DFT results

Within r2SCAN, C<sub>2</sub>Hf<sub>4</sub>PSi (space group P-6m2) is found to have a cell volume per atom of 15.3 Å^3/atom.
CH<sub>4</sub> (space group I-43m) (at 1 gigapascals) was studied in vdW-DF-C09, where its cell volume per atom equals 7.4 Å^3/atom.
Within HSEsol, LiMoTa<sub>2</sub> (space group P4/mmm) is found to have a cell volume per atom of 15.7 Å^3/atom.
Within r2SCAN, Ba<sub>3</sub>O<sub>2</sub>Se (space group P-3m1) is found to have a cell volume per atom of 25.6 Å^3/atom.
beta-W ((110)-plane biaxial strain: +2.4%) was studied in HSE06, where its cell volume per atom equals 16.5 Å^3/atom. Measurements on unstrained W (Pm-3n) find a volume of 16.42 Å³/atom (diffraction).
Within r2SCAN+D3(BJ)-ATM, B<sub>2</sub>HgN<sub>8</sub>Si<sub>8</sub> (space group P-3m1) is found to have a cell volume per atom of 18.8 Å^3/atom.
CTi<sub>3</sub> (space group R-3c) was studied in SevenNet-0 (machine-learned potential), where its cell volume per atom equals 14.3 Å^3/atom.
ordered In<sub>0.75</sub>Ga<sub>0.25</sub>P<sub>0.75</sub>Sb<sub>0.25</sub> (space group Pmm2) was studied in PBEsol, where its cell volume per atom equals 25.9 Å^3/atom.
AgBaS<sub>2</sub>ScSe (space group Cmcm) (at 1 gigapascals) was studied in r2SCAN, where its cell volume per atom equals 23.6 Å^3/atom.
GeTiV (space group I4/mmm) (+0.5% [100] uniaxial strain) was studied in HSE06, where its cell volume per atom equals 14.8 Å^3/atom.
AuLa<sub>2</sub>LiO<sub>2</sub>Se<sub>2</sub> (space group P-4m2) ((001)-plane biaxial strain: +0.8%) was studied in r2SCAN, where its cell volume per atom equals 19.5 Å^3/atom.
Within MACE-MPA-0 (machine-learned potential), Ba<sub>2</sub>NbO<sub>4</sub> (space group I4/mmm) is found to have a cell volume per atom of 17.0 Å^3/atom.